With r²SCAN, we obtain for LaPt4Ge12 (space group Im-3) a mean atomic volume of 19 A^3/atom.
With r²SCAN, we obtain for La5Ni2Cu5 (space group C2/m) a mean atomic volume of 22 A^3/atom.
Calculations on CdSbAs (space group C2) with r2SCAN+rVV10 yield a mean atomic volume of 28 A^3/atom.
Calculations on Mg2Ni4C (space group I41/amd) with r²SCAN yield a mean atomic volume of 12 A^3/atom.
With r²SCAN, we obtain for Ca4RhAu (space group C2/c) a mean atomic volume of 28 A^3/atom.
Calculations on Li4CrCl6F (space group R3) with r2SCAN+U yield a mean atomic volume of 21 A^3/atom.
In the lab, Ba2Ca(BO3)2 (C2/m) shows a volume of 13.76 Å³/atom (diffraction). Calculations on Ba2Ca(BO3)2 (space group C2/m) with r²SCAN yield a mean atomic volume of 14 A^3/atom.
Calculations on HfWSi (space group Pnma) with r²SCAN yield a mean atomic volume of 16 A^3/atom.
Calculations on ScTi2N (space group Cmmm) with r2SCAN+rVV10 yield a mean atomic volume of 15 A^3/atom.
Calculations on sulvanite-type Cu3TaTe4 with r2SCAN+rVV10 yield a mean atomic volume of 26 A^3/atom.
Calculations on BaCdPF (space group P4/nmm) with r²SCAN yield a mean atomic volume of 23 A^3/atom.
With HSE, we obtain for La2InTe (space group Cmcm) a mean atomic volume of 33 A^3/atom.
Calculations on Tl2WO4 (space group C2) with r2SCAN+rVV10 yield a mean atomic volume of 19 A^3/atom.
Calculations on BiSc3O7 (space group Cmcm) with HSE yield a mean atomic volume of 12 A^3/atom.
Measurements on YCuAs2 (P4/nmm) find a volume of 18.67 Å³/atom (293 K, diffraction). Calculations on YCuAs2 (space group P4/nmm) with optB86b-vdW yield a mean atomic volume of 19 A^3/atom.
Calculations on ordered Mg0.5Cd0.5O (space group R-3m) with r²SCAN yield a mean atomic volume of 11 A^3/atom.